SevenNet-0+D3(BJ) (machine-learned potential) predicts that SrCa$_{4}$MgSe$_{6}$ (strontium calcium magnesium selenide) (space group #12) has a G$_{Hill}$ of 27.33 GPa, a VRH Young's modulus of 69.95 GPa, a Poisson's ratio (Voigt–Reuss–Hill average) of 0.280, a longitudinal acoustic velocity (polycrystalline average) of 4.665 km/s, a S-wave velocity of the polycrystalline material of 2.580 km/s and a Debye temperature derived from elastic moduli of 292.1 K.
PBEsol gives GeCrF6 (space group R-3) a C$_{13}$ of 17.19 GPa, a C$_{33}$ of 73.13 GPa, a C$_{44}$ of 16.19 GPa, a largest on-site spin moment of 3.196 μ_B, a Poisson's ratio (Voigt–Reuss–Hill average) of 0.147 and a longitudinal acoustic velocity (polycrystalline average) of 3.419 km/s.
HSE06 predicts that WPt2Co (space group Cmcm) (at 6 GPa) has an electronic DOS in a window of about ±0.2 eV centered on the Fermi energy of 0.406 states/eV per atom, a near-E$_{F}$ spin polarization of -7.05 % and a largest on-site spin moment of 2.267 μ_B.
HSE06 predicts that iridium (+1.5% (110) biaxial strain) has a calculated VBM–CBM gap of 0.0 eV. As measured, unstrained Ir (Fm-3m) has a band gap of 0 eV (a metal, no gap).